| Compound | Symmetry | Case | expt. | Functional | Result |
|---|---|---|---|---|---|
| NbRu3Si4 | R3 | - | - | HISS | lowest optical-branch frequency at the BZ center (negative for an imaginary mode) 154.6 cm^-1 |
| scheelite-type BaMoO<sub>4</sub> | - | -0.75% biaxial strain in the (001) plane | BaMoO4 (I41/a): optical gap 4.43 eV (at an unstated temperature, by optical absorption, on a single crystal) | HSE | calculated band gap 5.6 eV |
| tetragonal Ag<sub>4</sub>CuAu<sub>3</sub>Bi<sub>4</sub> | I-42m | on the lattice of Ag4CuAu3Sb4 | - | HISS | density of states within about 0.4 eV of the Fermi energy 0.240 states/eV per atom |
| NbTi3C2N2 | I4/mmm | - | - | r²SCAN | phonon-limited in-plane resistivity ρ<sub>ab</sub> at 300 K 21.27 μΩ-cm; 300 K lattice-scattering resistivity along c 33.90 μΩ-cm; electron-phonon mass enhancement parameter λ 0.697; conduction-electron mean free path at 300 K 4.005 nm |
| monoclinic YAuSe<sub>2</sub> | C2/m | - | - | G0W0+BSE | refractive index at 589 nm including excitonic effects 2.874 |
| rhombohedral ordered CGe<sub>0.4</sub>Si<sub>0.6</sub> | R3m | - | - | r²SCAN | volume 11 Å^3/atom |
| hexagonal NbPdGe | P6<sub>3</sub>mc | - | - | PET-MAD-S 1.6 (machine-learned potential) | lowest optical-branch frequency at the BZ center (negative for an imaginary mode) 110.9 cm^-1 |
| trigonal PbHgBe<sub>2</sub>Te<sub>4</sub> | P3m1 | - | - | rMGGAC | density of states within about 0.2 eV of the Fermi energy 0.229 states/eV per atom |
| orthorhombic HgZn<sub>2</sub>Te<sub>3</sub> | C222<sub>1</sub> | - | - | LMBJ | average electron effective mass 0.13 m_0 |
| monoclinic Nb<sub>5</sub>VMo<sub>2</sub> | C2 | - | - | mBEEF | volume 16 Å^3/atom |
| tetragonal FeCuC<sub>5</sub>N<sub>6</sub>O | I4mm | -1.2% biaxial strain in the (001) plane | - | HSE | volume 19 Å^3/atom |
| B2 VRu | Pm-3m | +2% biaxial strain in the (110) plane | - | HSE | density of states within about 0.2 eV of the Fermi energy 1.122 states/eV per atom; average band velocity magnitude at E<sub>F</sub> 4.136 10⁵ m/s; E(ε) − E(0) 6.831 meV atom⁻¹; mean in-plane stress σ<sub>∥</sub> (positive = tensile) 5.281 GPa |
| trigonal Al<sub>3</sub>PAs<sub>2</sub> | P3m1 | at 1.5 GPa | - | HLE17 | calculated direct band gap 2.920 eV |
| PdNiGe | P4/nmm | -1% uniaxial strain along [001] | - | r2SCAN+rVV10 | density of states within about 0.2 eV of the Fermi energy 0.156 states/eV per atom; E(ε) − E(0) 0.907 meV atom⁻¹; uniaxial stress σ (positive in tension) -2.234 GPa |
| WTeCl4 | P-1 | - | - | r2SCAN+D3(BJ) | directionally averaged hole effective mass (harmonic mean) 1.574 m_0 |
| cubic Cs<sub>2</sub>SrMgBr<sub>6</sub> | Fm-3m | - | - | HSE | ΔH<sub>f</sub> -2.0 eV/atom |